Sr2CoH6 [Fm-3m] by GGA-PBE → lattice constant a 7.442 Å, density 3.872 g/cm³, mean distance to the nearest neighbour 1.837 Å, shortest distance between two atoms 1.606 Å
β-InSe by rVV10 → formation energy -0.48 eV per atom [measured: InSe (R3m): formation enthalpy = -118 kJ/mol (at 298 K)]
beta-InGaO3, zinc replacing gallium (Zn_Ga), 25% Zn by GGA-PBEsol → net spin moment of the cell 1 μB, largest spin moment on one atom 0.192 μB
Ti2Pd3 [Cmcm], (001) surface, 4.6 Å film by rev-vdW-DF2 → density of states within about 0.2 eV of the Fermi level 0.902 states/eV per atom
Bi2Se2IBr [Pmn21] by r²SCAN → density 6.492 g/cm³, mean distance to the nearest neighbour 2.860 Å, lattice constant a 4.201 Å, lattice constant b 8.772 Å, lattice constant c 10.86 Å, mean distance from I to its 2 nearest neighbours 3.227 Å
(11-20)-oriented hexagonal Y2O2S surface [P-3m1], 3.8 Å film by LDA → ionization potential 5.24 eV
In3Ga2AlAs6 [P-4m2], Si substituting for As (site 2 of 3), 1 in 12 by GGA-PBEsol → substitution energy 1.34 eV
(010)-oriented SiO2 surface [Cc], 4.4 Å film by PBE0@PBE → calculated smallest direct gap 8.023 eV [measured: bulk SiO2 (P42/mnm): optical gap = 8.75 eV (single crystal, 290 K, optical absorption threshold)]
breithauptite (NiSb), (11-20) surface plane, 3.9 Å film by LDA (remark: doubtful: it includes the strain energy of another functional's geometry) → surface energy 1.02 J/m²
LiTaO3 [Cmcm] by GGA-PBEsol → calculated smallest direct gap 3.775 eV [measured: LiTaO3 (R3c): smallest direct gap = 4.9 eV (298 K)]
ordered ZnS0.4Te0.6 [Cm], neutral zinc-site vacancy (V_Zn) (site 2 of 5), 30-atom cell, from the pure elements by MACE-MPA-0+D3(BJ) (machine-learned potential) → formation energy 1.55 eV
wurtzite AlN [P63mc], (11-20) surface, 7.8 Å film by r2SCAN+D4 → electron affinity 2.49 eV [measured: AlN (wurtzite, P63mc): electron affinity = 1.9 eV (298 K)]
NiPdGe2 [Pmn21], (100) surface, 8.8 Å film by GGA-PBE → work function 4.53 eV
(010)-oriented WRuO4 surface [Cmmm], 13.7 Å film by PW91 → density of states within about 0.2 eV of the Fermi level 0.492 states/eV per atom
GeS, Sb substituting for S in a sheet, 6.25% Sb by LDA → calculated widest gap near the Fermi level 1.217 eV, calculated gap between filled and empty levels 0.000 eV
Ga2Al2P3Cl3 [C2] by GGA-PBEsol (remark: doubtful) → static dielectric constant 16.7
CsCl-type RuAl by SevenNet-0 (machine-learned potential) → formation energy -0.69 eV per atom [measured: formation enthalpy = -109 kJ/mol, or -0.5649 eV/atom (calorimetry)]
CoAl2 [P2/m] by GGA-PBE → lattice constant a 4.422 Å, lattice constant b 2.813 Å, lattice constant c 6.400 Å, density 4.750 g/cm³, mean distance to the nearest neighbour 2.484 Å, β of the conventional cell 97.54 °
Li2CuMo2O8 [P-1] by GGA-PBE → net magnetic moment 0.08 μB per atom
(110)-oriented Ta2WRu surface [P4/mmm], 6.7 Å film by r2SCAN+SOC (remark: doubtful) → density of states within about 0.2 eV of the Fermi level 0.760 states/eV per atom
Mo2S3Se [Pmn21], neutral Se vacancy, 24-atom cell, from the pure elements by PBE+D3(BJ) → formation energy 2.80 eV
Mg3MnO4 [C2/m] by r2SCAN+rVV10 → largest spin moment on one atom 4.157 μB
TiSi [Cmmm], (100) surface, 7.2 Å film by GGA-PBE → density of states within about 0.2 eV of the Fermi level 0.700 states/eV per atom
Zn3S2Se [Imm2] by LDA → formation energy -0.83 eV per atom